Calculated properties

DFT-r2SCAN predicts that Ti3AuN2 (P63/mmc) has an a of 3.037 angstrom, a cell length c of 18.16 angstrom, a calculated density of 8.437 g/cm³ and an average nearest-neighbor distance ⟨d_NN⟩ of 2.197 angstrom.
DFT-PBEsol gives MgGdPtGe2 (I-4m2) an a of 4.085 angstrom, a cell length c of 11.09 angstrom, a calculated density of 9.367 g/cm³ and an average nearest-neighbor distance ⟨d_NN⟩ of 2.620 angstrom.
DFT-r2SCAN gives CsK4H5 (No. 12) (-1% biaxial strain in the (001) plane) an a of 13.49 angstrom, a b lattice parameter of 4.050 angstrom, a cell length c of 10.16 angstrom, a calculated density of 2.017 g/cm³, an average nearest-neighbor distance ⟨d_NN⟩ of 2.789 angstrom and a shortest Cs–neighbor distance in the first coordination shell of 3.049 angstrom.
DFT-PBEsol gives BaNi2P2 (I4/mmm) (+2.4% biaxial strain in the (001) plane) an a of 3.952 angstrom, a cell length c of 11.53 angstrom, a calculated density of 5.842 g/cm³, an average nearest-neighbor distance ⟨d_NN⟩ of 2.457 angstrom, a shortest Ni–neighbor distance in the first coordination shell of 2.235 angstrom and a longest center-to-vertex distance in the Ni coordination polyhedron of 2.235 angstrom. Measurements on unstrained BaNi2P2 (I4/mmm) find a = 3.947, c = 11.82 Å.
DFT-r2SCAN gives half-Heusler HfPdSn an a of 6.318 angstrom, a calculated density of 10.63 g/cm³ and an average nearest-neighbor distance ⟨d_NN⟩ of 2.736 angstrom. As measured, it has a = 6.299 Å (diffraction).
DFT-r2SCAN gives InGa3P4 (No. 25) an a of 3.926 angstrom, a b lattice parameter of 7.877 angstrom, a cell length c of 5.569 angstrom, a calculated density of 4.318 g/cm³, an average nearest-neighbor distance ⟨d_NN⟩ of 2.384 angstrom and an average distance from Ga to its 4 nearest neighbors of 2.374 angstrom.
DFT-r2SCAN predicts that ZrPtGe (P63mc) has an a of 4.298 angstrom, a cell length c of 6.746 angstrom, a calculated density of 11.05 g/cm³ and an average nearest-neighbor distance ⟨d_NN⟩ of 2.628 angstrom.
DFT-r2SCAN gives Pd2PtSn (P4/mmm) (-3% biaxial strain in the (001) plane) an a of 3.871 angstrom, a cell length c of 4.186 angstrom, a calculated density of 13.94 g/cm³, an average nearest-neighbor distance ⟨d_NN⟩ of 2.737 angstrom, a shortest Pd–neighbor distance in the first coordination shell of 2.737 angstrom and a longest center-to-vertex distance in the Pd coordination polyhedron of 2.851 angstrom.
DFT-r2SCAN gives YRhC2 (No. 5) an a of 4.667 angstrom, a b lattice parameter of 6.493 angstrom, a cell length c of 3.521 angstrom, a calculated density of 6.718 g/cm³, an average nearest-neighbor distance ⟨d_NN⟩ of 1.865 angstrom and an average distance from Y to its 14 nearest neighbors of 2.862 angstrom.
DFT-r2SCAN predicts that zircon-type hafnium silicate has an a of 6.556 angstrom, a cell length c of 5.966 angstrom, a calculated density of 7.009 g/cm³, an average nearest-neighbor distance ⟨d_NN⟩ of 1.704 angstrom, a shortest O–neighbor distance in the first coordination shell of 1.624 angstrom and a longest center-to-vertex distance in the O coordination polyhedron of 1.624 angstrom. In the lab, HfSiO4 (I41/amd) shows a = 6.57, c = 5.96 Å (hafnon) and a density of 7 g/cm³ (hafnon, zircon type).
DFT-r2SCAN predicts that InGa6P7 (No. 160) (at 6 GPa) has an a of 3.816 angstrom, a cell length c of 65.71 angstrom, a calculated density of 4.508 g/cm³, an average nearest-neighbor distance ⟨d_NN⟩ of 2.322 angstrom, a shortest Ga–neighbor distance in the first coordination shell of 2.299 angstrom and a longest center-to-vertex distance in the Ga coordination polyhedron of 2.329 angstrom.
DFT-r2SCAN predicts that Sc2InAlN4 (No. 65) (-3% biaxial strain in the (100) plane) has an a of 6.400 angstrom, a b lattice parameter of 8.664 angstrom, a cell length c of 3.035 angstrom, a calculated density of 5.678 g/cm³, an average nearest-neighbor distance ⟨d_NN⟩ of 2.127 angstrom and a shortest Sc–neighbor distance in the first coordination shell of 2.173 angstrom.
DFT-r2SCAN predicts that Al2NP (No. 156) has an a of 3.473 angstrom, a cell length c of 17.17 angstrom, a calculated density of 2.747 g/cm³, an average nearest-neighbor distance ⟨d_NN⟩ of 2.033 angstrom, a shortest P–neighbor distance in the first coordination shell of 2.240 angstrom and a longest center-to-vertex distance in the P coordination polyhedron of 2.366 angstrom.
DFT-r2SCAN predicts that BaLaZn2Si2 (No. 164) (+1% biaxial strain in the (0001) plane) has an a of 4.314 angstrom, a cell length c of 9.287 angstrom, a calculated density of 5.138 g/cm³, an average nearest-neighbor distance ⟨d_NN⟩ of 2.794 angstrom, a shortest La–neighbor distance in the first coordination shell of 3.248 angstrom and a longest center-to-vertex distance in the La coordination polyhedron of 3.267 angstrom.
DFT-r2SCAN gives Li2Zn2AsP (No. 8) (+2.4% uniaxial strain along [100]) an a of 15.34 angstrom, a b lattice parameter of 4.052 angstrom, a cell length c of 7.062 angstrom, a calculated density of 4.328 g/cm³, an average nearest-neighbor distance ⟨d_NN⟩ of 2.493 angstrom and a shortest Zn–neighbor distance in the first coordination shell of 2.417 angstrom.
DFT-HSE06 gives CaBi2O6 (No. 162) (-0.5% biaxial strain in the (0001) plane) an a of 5.476 angstrom, a cell length c of 5.071 angstrom, a calculated density of 6.987 g/cm³, an average nearest-neighbor distance ⟨d_NN⟩ of 2.127 angstrom, a shortest Ca–neighbor distance in the first coordination shell of 2.422 angstrom and a longest center-to-vertex distance in the Ca coordination polyhedron of 2.422 angstrom.
DFT-r2SCAN gives PtCu2Al (F-43m) an a of 5.937 angstrom, a calculated density of 11.08 g/cm³ and an average nearest-neighbor distance ⟨d_NN⟩ of 2.571 angstrom.
DFT-PBEsol predicts that BiCuSeO (P4/nmm) (-1.5% biaxial strain in the (001) plane) has an a of 3.837 angstrom, a cell length c of 9.056 angstrom, a calculated density of 9.152 g/cm³, an average nearest-neighbor distance ⟨d_NN⟩ of 2.395 angstrom, a shortest O–neighbor distance in the first coordination shell of 2.310 angstrom and a longest center-to-vertex distance in the O coordination polyhedron of 2.310 angstrom. Measurements on unstrained BiCuSeO (ZrCuSiAs type, P4/nmm) find a density of 8.9 g/cm³ (298 K, theoretical density from lattice parameters). Measurements on unstrained BiCuSeO (P4/nmm) find a = 3.93, c = 8.932 Å (293 K, neutron powder diffraction).
DFT-HSE06 predicts that NaScO2 (No. 160) has an a of 3.143 angstrom, a cell length c of 16.82 angstrom, a calculated density of 3.459 g/cm³ and an average nearest-neighbor distance ⟨d_NN⟩ of 2.201 angstrom.
r2SCAN+rVV10 gives Hf2SnS3Te3 (No. 156) an a of 3.812 angstrom, a cell length c of 19.15 angstrom, a calculated density of 6.580 g/cm³ and an average nearest-neighbor distance ⟨d_NN⟩ of 2.717 angstrom.
DFT-r2SCAN gives ZrVSn (I4/mmm) an a of 3.937 angstrom, a cell length c of 15.16 angstrom, a calculated density of 7.372 g/cm³, an average nearest-neighbor distance ⟨d_NN⟩ of 2.802 angstrom and an average distance from Zr to its 5 nearest neighbors of 2.895 angstrom.
DFT-r2SCAN gives Hf2RhCu3 (No. 99) (at 8 GPa) an a of 3.264 angstrom, a cell length c of 8.177 angstrom, a calculated density of 12.40 g/cm³, an average nearest-neighbor distance ⟨d_NN⟩ of 2.642 angstrom, a shortest Cu–neighbor distance in the first coordination shell of 2.604 angstrom and a longest center-to-vertex distance in the Cu coordination polyhedron of 2.843 angstrom.
DFT-r2SCAN predicts that TiTaW6 (Amm2) has an a of 4.486 angstrom, a b lattice parameter of 6.373 angstrom, a cell length c of 8.983 angstrom, a calculated density of 17.22 g/cm³ and an average nearest-neighbor distance ⟨d_NN⟩ of 2.743 angstrom.
DFT-r2SCAN gives TiNiC (P-62m) an a of 5.630 angstrom, a cell length c of 3.157 angstrom, a calculated density of 6.817 g/cm³ and an average nearest-neighbor distance ⟨d_NN⟩ of 2.178 angstrom.